Simulation summary

1. TiO2 (titanium dioxide) (P3221, no. 154): PET-OMAD-S+D3(BJ) (machine-learned potential) volume 19.3 Å³/atom; vs expt.: TiO2 (P42/mnm): volume = 10.41 Å³/atom (diffraction)
2. MgSiO3 (magnesium metasilicate) (Cm, no. 8): GGA-PBEsol (remark: doubtful) volume 9.9 Å³/atom; vs expt.: MgSiO3 (Pbca): volume = 10.42 Å³/atom (diffraction)
3. Ge5Si5Ta2W3 (Cm, no. 8), -2.4% uniaxial strain along [010]: PET-OMAD-S (machine-learned potential) volume 14.3 Å³/atom
4. Pb3Si (P3m1): r²SCAN volume 35.8 Å³/atom
5. C4GeSi5 (R3m, no. 160), at 5 GPa: DFT-LDA volume 11.7 Å³/atom
6. rhombohedral AlBiO3 (R3c, no. 161), -2% biaxial strain in the (0001) plane: GGA-PBE volume 11.1 Å³/atom
7. In4SSe3 (P3m1, no. 156), +0.5% uniaxial strain along [1-100]: PBE+D3(BJ) volume 28.3 Å³/atom
8. C6GeSi3 (Cm, no. 8): MACE-MPA-0 (machine-learned potential) (remark: doubtful: this method may have relaxed the cell to another structure than the given one) volume 10.3 Å³/atom